First-principles data

Q: What does DFT (r2SCAN) give for a neutral oxygen interstitial in Al4 Rh3 Ru1 (Pmmm, no. 47) (calculated in a cell of 32 atoms)?
A: The maximum host-atom displacement is 0.285 Å.

Task: estimate the hybrid DFT (HSE06) result for aluminum substituting for scandium (site 1 of 2) in N3 Sc2 Y1 (Pmmn, no. 59) (sublattice concentration 1/8) (remark: doubtful: it includes the strain energy of another functional's geometry).
Answer: ΔE_sub 2.7 eV

Q: What does HISS give for neutral antisite scandium on the gallium sublattice (site 2 of 2) in Al2 Ga3 N8 Sc3 (P-4, no. 81) (calculated in a cell of 32 atoms)?
A: The calculated widest gap in the density of states around E_F is 4.758 eV and the calculated E_gap (HOMO-LUMO) is 4.758 eV.

Task: estimate the hybrid DFT (HSE06) result for a sheet of AsP (remark: doubtful).
Answer: IP 6.6 eV

Q: What does hybrid DFT (HSE06) give for ordered Si0.5Sn0.5 (P3m1, no. 156)?
A: The calculated widest gap in the density of states around E_F is 0.842 eV and the calculated E_gap (HOMO-LUMO) is 0.842 eV.

Task: estimate the DFT (r2SCAN) result for F6 Hf1 K2 (P-62m, no. 189).
Answer: ρ 5.051 g/cm3, average nearest-neighbor distance 2.228 Å, cell length a 6.407 Å, c-axis lattice parameter 3.428 Å and average nearest-neighbor distance for fluorine atoms 2.135 Å
In experiments on F6 Hf1 K2 (C2/c), the density is 4.76 g/cm³.

Q: What does DFT (PBEsol) give for lead substituting for tin (next to 2 Si and 2 Sn) in Ge3 Si5 Sn4 (Pm, no. 6) (sublattice concentration 1/8)?
A: The ΔE_sub is 0.6 eV.

Task: estimate the DFT (r2SCAN) result for the (101) surface of Ag1 Sr2 (I4/mcm, no. 140) (13.2-Å-thick slab).
Answer: average nearest-neighbor distance 3.226 Å, film thickness measured between the outermost atomic centers 11.54 Å and minimum distance between any two atoms 3.010 Å

Q: What does DFT (r2SCAN) give for a neutral potassium monovacancy (site 1 of 2) in Cl6 K2 Na1 Sb1 (R3, no. 146) (calculated in a cell of 30 atoms)?
A: The cell spin magnetic moment is 1 μB and the maximum spin magnetic moment on a single atom is 0.211 μB.

Task: estimate the HISS result for Pd1 Pt3 Si4 (Pm, no. 6).
Answer: calculated bandgap 0.0 eV

Q: What does r2SCAN0 give for N substituting for O (site 3 of 3) in V2O5 (P21/c) (5% N)?
A: The calculated E_gap (HOMO-LUMO) is 3.460 eV, the cell spin magnetic moment is 1 μB and the maximum spin magnetic moment on a single atom is 0.693 μB.

Q: What does revTPSS give for Ta2Si (Pnma)?
A: The electronic density of states near the Fermi level (within about 0.4 eV) is 0.359 states/eV per atom.

Task: estimate the DFT (r2SCAN) result for HfZrNi4Cu6 (Immm).
Answer: ρ 9.418 g/cm3, average nearest-neighbor distance 2.445 Å, cell length a 4.722 Å, unit-cell edge length b 8.089 Å, c-axis lattice parameter 8.177 Å and mean interatomic distance between zirconium and its 6 nearest neighbouring atoms 2.736 Å

Q: What does MS-B86bl give for B2 Pd3 (R-3c, no. 167)?
A: The electronic density of states near the Fermi level (within about 0.4 eV) is 0.159 states/eV per atom.

Q: What does hybrid DFT (HSE06) give for the (100) surface of ordered TlBr0.8I0.2 (C2/m, no. 12) (6.8-Å-thick slab)?
A: The average nearest-neighbor distance is 3.113 Å, the film thickness measured between the outermost atomic centers is 5.342 Å and the minimum distance between any two atoms is 3.074 Å.

Q: What does optB86b-vdW give for the neutral yttrium self-interstitial in Pd9 Ti1 Y2 (P4/mmm, no. 123) (calculated in a cell of 24 atoms) (remark: doubtful: the cell's symmetry or starting geometry may have kept it from a lower structure)?
A: The electronic density of states near the Fermi level (within about 0.4 eV) is 0.347 states/eV per atom.

Task: estimate the DFT (PBEsol) result for an isolated sheet of Sb2 Se3.
Answer: IP 5.2 eV

Task: estimate the DFT (r2SCAN) result for Br12 Cs1 Pb4 Rb3 (Im-3m, no. 229).
Answer: electron band mass 0.22 m_0

Task: estimate the DFT-LDA result for Ge1 Ta1 Ti1 (P-62m, no. 189).
Answer: electronic density of states near the Fermi level (within about 0.4 eV) 0.772 states/eV per atom

Task: estimate the HISS result for Bi1 Mn1 O4 (I41/amd, no. 141).
Answer: calculated bandgap 1.2 eV

Task: estimate the PET-OMat-S (machine-learned potential) result for the (11-20) surface of Bi1 N2 Sc4 Sn1 (P-6m2, no. 187) (8.3-Å-thick slab).
Answer: surface energy γ 1.1 J/m2

Task: estimate the r2SCAN+rVV10 result for V2WMoTe8 (P3m1).
Answer: calculated E_gap (HOMO-LUMO) 0.041 eV

Q: What does hybrid DFT (HSE06) give for the (010) surface of C1 N4 Zr5 (Immm, no. 71) (4.6-Å-thick slab) (remark: doubtful)?
A: The electronic density of states near the Fermi level (within about 0.2 eV) is 0.452 states/eV per atom.

Task: estimate the HSE06+D3(BJ) result for a neutral Se vacancy (site 4 of 4) in Pt2SSe2Te (Pm) (24-atom cell, from the pure elements) (remark: doubtful: it includes the strain energy of another functional's geometry).
Answer: defect formation enthalpy ΔH_f 2.8 eV

Task: estimate the DFT (PBEsol) result for the (101) surface of ZrTiPd (P4/mmm) (12.2 Å film).
Answer: electronic density of states near the Fermi level (within about 0.2 eV) 0.958 states/eV per atom

Q: What does HSE06+D3 give for an isolated sheet of Sb1 Sc1 Se2 Te1 (Cm, no. 8) (2 layers thick)?
A: The calculated E_g^dir is 0.588 eV.

Q: What does HISS give for the (100) surface of Fe1 Se2 Tl1 (C2/m, no. 12) (10.3-Å-thick slab) (remark: not the ground state; doubtful: it includes the strain energy of another functional's geometry)?
A: The surface energy γ is 0.0 J/m2.

Q: What does DFT (r2SCAN) give for the (001) surface of As1 Ca1 Li1 (Pnma, no. 62) (3.9-Å-thick slab)?
A: The IP is 2.8 eV.

Task: estimate the hybrid DFT (HSE06) result for the (110) surface of Mn3 Nb2 Ta1 (P4/mmm, no. 123) (4.3-Å-thick slab).
Answer: WF 4.4 eV

Q: What does DFT (r2SCAN) give for Au3 Rb1 Se2 (P-3m1, no. 164)?
A: The average volume per atom is 30 Å^3/atom.
As measured, Au3 Rb1 Se2 (P-3m1) has a volume of 28.17 Å³/atom (diffraction).

Task: estimate the PET-MAD-S 1.6 (machine-learned potential) result for the (010) surface of Pt2 Ru5 (Immm, no. 71) (9.5-Å-thick slab).
Answer: surface energy γ 2.8 J/m2

Task: estimate the r2SCAN+SOC result for the (100) surface of As1 Ni1 S1 (Pca21, no. 29) (5.6-Å-thick slab).
Answer: WF 5.1 eV